Calculated properties

Q: What does GGA-PBE give for MgSb$_2$O$_6$ in P$\bar{4}$2$_1$m (remark: without LO-TO splitting)?
A: The highest zone-center phonon frequency is 771 cm⁻¹.

Q: What does PET-OMat-S (machine-learned potential) give for ordered PbS$_{0.75}$Se$_{0.25}$ in Cmmm (+3% biaxial strain in the (001) plane)?
A: The lowest optical phonon at the zone centre (negative if imaginary) is -67.65 cm⁻¹.

Q: What does r2SCAN+rVV10 give for Bi$_2$AlGaO$_6$ in R3?
A: The mean electron effective mass is 0.49 electron masses.

Q: What does PET-OMat-S (machine-learned potential) give for Ta$_2$Nb$_2$WC$_5$ in Imm2?
A: The bulk modulus is 315 GPa.

Task: estimate the r²SCAN result for fluorite TiO$_2$.
Answer: computed band gap 1.51 eV
In the lab, TiO2 (anatase, I41/amd) shows a band gap of 3.2 eV.

Q: What does r²SCAN give for Co$_2$NiSi$_6$ in Cmmm (remark: doubtful: it includes the strain energy of another functional's geometry)?
A: The energy relative to the I4/mmm order is -3.282 meV/atom.

Q: What does GGA-PBEsol give for NaLaHf$_2$O$_6$ in I$\bar{4}$2m?
A: The hole mass (harmonic mean over directions) is 1.138 m_e.

Q: What does GGA-PBEsol give for SnGeS2 in P4/mmm?
A: The elastic constant C44 is 23.71 GPa, the Poisson's ratio (Hill average) is 0.252, the longitudinal speed of sound in a polycrystal is 4.867 km/s, the transverse speed of sound in a polycrystal is 2.804 km/s and the elastic Debye temperature is 333.4 K.

Q: What does GGA-PBEsol give for Ba$_2$NiMoSe$_6$ in Fm$\bar{3}$m (at 1.5 GPa)?
A: The lattice constant a is 9.785 Å, the density is 6.403 g/cm³, the mean distance to the nearest neighbour is 2.616 Å, the shortest distance from Mo to its first shell of neighbours is 2.501 Å, the longest distance from Mo to its first shell of neighbours is 2.501 Å and the change in volume is -2.010 %.

Task: estimate the GGA-PBEsol result for Cd3Al2O6 in R3m.
Answer: volume 12.5 Å³ per atom

Q: What does rSCAN give for BaTi$_2$HfO$_6$ in P4/mmm?
A: The density of states within about 0.2 eV of the Fermi level is 0.462 states/eV per atom.

Q: What does MACE-MPA-0 (machine-learned potential) give for TiTaNb$_2$Ru$_4$ in Amm2 (remark: without LO-TO splitting)?
A: The highest zone-center phonon frequency is 236 cm⁻¹.

Task: estimate the RPBE+D3 result for As$_2$S$_3$ in C2/m.
Answer: volume 22.4 Å³ per atom
As measured, As2S3 (P21/c) has a volume of 23.14 Å³/atom (diffraction).

Task: estimate the HSE06@PBE result for InY$_2$AlN$_4$ in P3m1 (+1% biaxial strain in the (0001) plane).
Answer: computed smallest direct gap 2.046 eV

Task: estimate the vdW-DF-cx result for PHF$_2$ in P2$_1$2$_1$2$_1$ (-0.75% biaxial strain in the (001) plane).
Answer: energy relative to the unstrained cell 0.179 meV/atom and mean in-plane stress, positive in tension -0.350 GPa

Q: What does revPBE give for a sheet of Al2SeS (+1% biaxial strain in its plane) (remark: doubtful)?
A: The ionization potential is 5.92 eV.